Computed values

r2SCAN+U predicts that sodium niobate (NaNbO3) (R3c, #161) has an atomic volume of 12.0 Å³/atom. Experiment gives it a volume of 11.93 Å³/atom (84 K, diffraction).
r2SCAN predicts that PdNa2C2 (Immm, #71) has an atomic volume of 18.6 Å³/atom.
r2SCAN gives BaSrTiReO6 (P4/nmm) an atomic volume of 12.6 Å³/atom.
r2SCAN gives lithium hexafluoroplumbate (Li2PbF6) (P-31m, #162) an atomic volume of 11.2 Å³/atom.
r2SCAN gives YInO3 (P63/mmc) an atomic volume of 14.1 Å³/atom. In experiments on YInO3 (P63cm), the volume is 13.86 Å³/atom (diffraction).
r2SCAN gives Ag2K2F9 (C2/m, #12) an atomic volume of 17.4 Å³/atom.
r2SCAN+U predicts that Mn2SrO4 (P2_1/m, #11) has an atomic volume of 13.3 Å³/atom.
r2SCAN gives CoNaGeO4 (P2_1/m, #11) an atomic volume of 11.1 Å³/atom.
r2SCAN+U predicts that CoNiBi2O6 (I4mm, #107) has an atomic volume of 12.6 Å³/atom.
r2SCAN+rVV10 predicts that orthorhombic indium monosulfide has an atomic volume of 23.7 Å³/atom. Experimentally, it has a volume of 23.29 Å³/atom (diffraction).
r2SCAN predicts that Pb2CdHgSr4 (R-3m, #166) has an atomic volume of 33.3 Å³/atom.
HSE06 gives ThCaF6 (P-6m2, #187) an atomic volume of 13.1 Å³/atom.
r2SCAN gives ScSmSb (I4/mmm, #139) an atomic volume of 27.3 Å³/atom.
r2SCAN predicts that orthorhombic copper cadmium germanium sulfide has an atomic volume of 19.8 Å³/atom. Measurements on Cu2CdGeS4 (Pmn21) find a volume of 19.85 Å³/atom (diffraction).
r2SCAN predicts that Ag2Rb2GeS4 (C2/c, #15) has an atomic volume of 26.7 Å³/atom. As measured, it has a volume of 26.06 Å³/atom (296 K, diffraction).
r2SCAN gives PdKF6 (R-3, #148) an atomic volume of 14.0 Å³/atom.